1. Zn5Sb2Br4 [P31m]: perturbation theory for the dielectric response (r2SCAN) electronic permittivity behind the polarons 5.53
2. TiTc3 [P4/mmm]: r²SCAN energy above competing phases 46 meV/atom, states at Fermi level 0.68 per eV per atom
3. Li2Cd3SiAs4 [I-42m], start: r²SCAN: G0W0@r2SCAN least direct gap by G0W0 from r2SCAN 0.65 eV, excess of the least direct gap over the band gap by G0W0 from r2SCAN 0.00 eV
4. Mg2H2Se [P-3m1]: r²SCAN mean electron effective mass 0.41 electron masses
5. Hg3PoF6 [R-3]: optB86b-vdW energy above competing phases 58 meV/atom
6. Li2AlB2 [R-3m]: r2SCAN+rVV10 formation energy -0.10 eV per atom
7. Na3IrF6 [R-3]: HSE06 theoretical least direct gap 4.80 eV
8. Rb3TaSe4 [Pnma]: r2SCAN+rVV10 volume 34.8 Å³ per atom
9. Li2MoO3(TeO3) [P-3]: r2SCAN+rVV10 (remark: with a line 90% as strong at 387 cm⁻¹) strongest Raman line between 120 and 400 cm⁻¹ 237 cm⁻¹
10. TlAgTe [Pnma]: derived from perturbation theory for the dielectric response (r2SCAN) largest principal refractive index 4.06, mean Born charge of Tl 2.49 e
11. CaIn2P2 [P-6m2], non-spin-polarized: r²SCAN volume 25.1 Å³ per atom [experimental value: CaIn2P2 (P63/mmc): volume 24.39 Å³/atom (90 K, diffraction)]
12. ScIr2In [Fm-3m]: PBEsol net magnetic moment 0.00 μB per atom
13. KSbTe2 [Fdd2]: r2SCAN+rVV10 theoretical band gap 1.03 eV
14. ScAlSb2O6 [P2_1/c]: r2SCAN+rVV10 net magnetic moment 0.00 μB per atom
15. hydrogen chloride (HCl) [R-3c]: r2SCAN+D4 net magnetic moment 0.00 μB per atom
16. CeNiPb [F-43m], temperature: 300: Boltzmann equation in PET-OMat (on a structure that the potential relaxed and DFT didn't) free path beyond which half of the heat is carried at 300 K by the Boltzmann equation in a learned potential 23.8 nm